First-principles data

According to DFT-HSE06, rhombohedral AuScO2 in R-3m has a volume of 13.8 Å³ per atom.
According to DFT-r2SCAN, monoclinic ZnBe2S3 in Cc has a volume of 16.0 Å³ per atom.
According to DFT-HSE06, monoclinic Sr3P2O2S6 in C2/m has a volume of 21.6 Å³ per atom.
According to vdW-DF-cx, trigonal SnTe2 in P-3m1 has a volume of 30.5 Å³ per atom.
At the optB86b-vdW level, orthorhombic SnBr2 in Pnma shows a volume of 30.8 Å³ per atom.
At the r2SCAN+rVV10 level, NbFeGe in Ima2 (no spin) shows a volume of 13.9 Å³ per atom.
At the DFT-r2SCAN level, tetragonal CuCoBr4 in I-4 shows a volume of 29.9 Å³ per atom.
At the r2SCAN+rVV10 level, rhombohedral SrSn3Te4 in R-3m shows a volume of 33.3 Å³ per atom.
According to r2SCAN+rVV10, orthorhombic RbDy2Cl7 in Pnma has a volume of 27.3 Å³ per atom. As measured, RbDy2Cl7 (Pnma) has a volume of 28.30 Å³/atom (diffraction).
According to DFT-r2SCAN, monoclinic Mg3WO6 in P21/c has a volume of 10.2 Å³ per atom.
According to DFT-r2SCAN, tetragonal Ni5Ge in P4/mmm has a volume of 10.9 Å³ per atom.
At the r2SCAN+rVV10 level, trigonal BaCu4S4 in P-3m1 shows a volume of 17.9 Å³ per atom.
According to r2SCAN+U, monoclinic CaV4O6 in P21/m has a volume of 10.5 Å³ per atom.
According to r2SCAN+rVV10, Hg3SiS2F6 in P-3m1 has a volume of 17.0 Å³ per atom.
At the DFT-HSE06 level, orthorhombic PbBi2Nb2O9 shows a volume of 14.2 Å³ per atom. When it is measured, the volume is 13.78 Å³/atom (diffraction).
According to DFT-HSE06, monoclinic MgBe2Te3 in Cc has a volume of 25.7 Å³ per atom.